PBEsol run on ordered CoGe0.4Si0.6 in C2/m, -0.75% (001) biaxial strain finished: longest Ge bond length in the first coordination shell = 2.720 Å, out-of-plane strain ε_⊥ for the (001) orientation = 1.061 %
PBE run on S3SeTe2Zn6 in P31m finished: formation enthalpy = -0.62 eV/atom
PBE+D3 run on ordered CeCl1.5Br1.5 in Pm (remark: doubtful: it includes the strain energy of another functional's geometry) finished: formation enthalpy = -2.17 eV/atom
PBEsol run on SrFeO2 in P4/mmm, +2.4% biaxial strain in the (001) plane finished: a-axis lattice constant = 3.930 Å, c-axis length = 3.408 Å, mass per unit volume = 5.536 g/cm³, mean distance to the closest neighbouring atom = 2.124 Å, minimum first-shell distance around O = 1.965 Å, longest O bond length in the first coordination shell = 1.965 Å; vs lab value: unstrained SrFeO2 (P4/mmm): a = 3.991, c = 3.475 Å (295 K, synchrotron powder X-ray diffraction)
PBE0 run on ordered Sn0.5Ge0.5O2 in F-43m, at the lattice parameters of TiGeO4 finished: calculated lowest direct bandgap = 5.178 eV
PBEsol run on Hf3ZrTi4Si8 in Pm finished: a-axis lattice constant = 6.689 Å, length of lattice vector b = 3.692 Å, c-axis length = 10.18 Å, mass per unit volume = 6.888 g/cm³, mean distance to the closest neighbouring atom = 2.516 Å, β angle of the conventional unit cell = 90.04 deg
PBEsol run on HgMg5SSe3Te2 in Cm finished: harmonic average of the effective mass of holes over crystal directions = 0.459 mₑ
r²SCAN+D3(BJ) run on CdN2Si in P-6m2, at the lattice parameters of ZnSiN2 finished: average DOS within approximately ±0.2 eV of the Fermi level = 0.340 states/eV per atom, average Fermi velocity = 5.709 10⁵ m/s
LDA run on copper zinc aluminum antimonide (CuZnAlSb2) in Pmmm (remark: doubtful: it includes the strain energy of another functional's geometry) finished: formation enthalpy = 0.31 eV/atom
PET-OMAD-S (machine-learned potential) run on ordered Ga0.5Al0.5As0.5Sb0.5 in I212121 finished: polycrystalline shear modulus in the Voigt-Reuss-Hill approximation = 33.01 GPa, Young's modulus (Voigt–Reuss–Hill average) = 82.84 GPa, Voigt-Reuss-Hill Poisson ratio ν_VRH = 0.255, Vickers hardness H_V from an empirical formula = 4.984 GPa, longitudinal wave velocity of the polycrystalline aggregate = 4.597 km/s, v_t (polycrystal) = 2.636 km/s
PBEsol run on BiS4SbTl2 in C2/m finished: a-axis lattice constant = 14.63 Å, length of lattice vector b = 4.035 Å, c-axis length = 6.991 Å, mass per unit volume = 7.072 g/cm³, mean distance to the closest neighbouring atom = 2.857 Å, β angle of the conventional unit cell = 99.16 deg
PBE+D3(BJ) run on CsCl-type CdSr finished: mean atomic volume = 32.0 Å3/atom; vs lab value: volume 32.07 Å³/atom (diffraction)
PET-MAD-S 1.6 (machine-learned potential) run on intermetallic VAl5 in R-3c finished: single-crystal elastic constant C44 = 85.21 GPa
HSE06@PBE run on InAlN2 in Pna21 finished: calculated electronic band gap = 2.59 eV; vs lab value: Al0.5In0.5N (alloy, wurtzite, P63mc): optical gap 2.56 eV (film, sputtered on sapphire, degenerate n-type 10^20-10^21 cm-3, Burstein-Moss shifted)
r²SCAN+D3(BJ) run on tausonite (O3SrTi) finished: mean atomic volume = 11.8 Å3/atom; vs lab value: volume 11.85 Å³/atom (diffraction)
SCAN run on vacancy-ordered double perovskite Cl6Cs2Pt in Fm-3m finished: mean atomic volume = 29.9 Å3/atom; vs lab value: volume 29.41 Å³/atom (diffraction)